Computed values

We ran PBEsol on cubic Li3Bi (Fm-3m) (remark: without LO-TO splitting) and found that its ω_max(Γ) is 323 cm^-1.
When Au1 In2 Sn1 (P-6m2) is calculated with MACE-MPA-0 (machine-learned potential) (remark: without LO-TO splitting), the ω_max(Γ) is 113 cm^-1.
We ran PBEsol on K1 Sb1 Zn1 (P63/mmc) (remark: without LO-TO splitting) and found that its ω_max(Γ) is 210 cm^-1.
We ran PBEsol on beta-trilithium antimonide (+5.4% [001]/[110] shear strain) (remark: without LO-TO splitting) and found that its ω_max(Γ) is 380 cm^-1.
We ran PBEsol on Be1 Si1 Ta1 (P63/mmc) (remark: without LO-TO splitting) and found that its ω_max(Γ) is 725 cm^-1.
When zinc blende cadmium(II) telluride (P = 2 GPa) is calculated with PBEsol (remark: without LO-TO splitting), the ω_max(Γ) is 153 cm^-1. Experimentally, CdTe (F-43m) at ambient pressure has a highest zone-centre phonon of 141 cm⁻¹ (Raman scattering).
When Pb (I41/amd) is calculated with PBEsol (remark: without LO-TO splitting), the ω_max(Γ) is 89 cm^-1.
We ran LDA on gamma-titanium monoaluminide (P4/mmm) (remark: without LO-TO splitting) and found that its ω_max(Γ) is 318 cm^-1.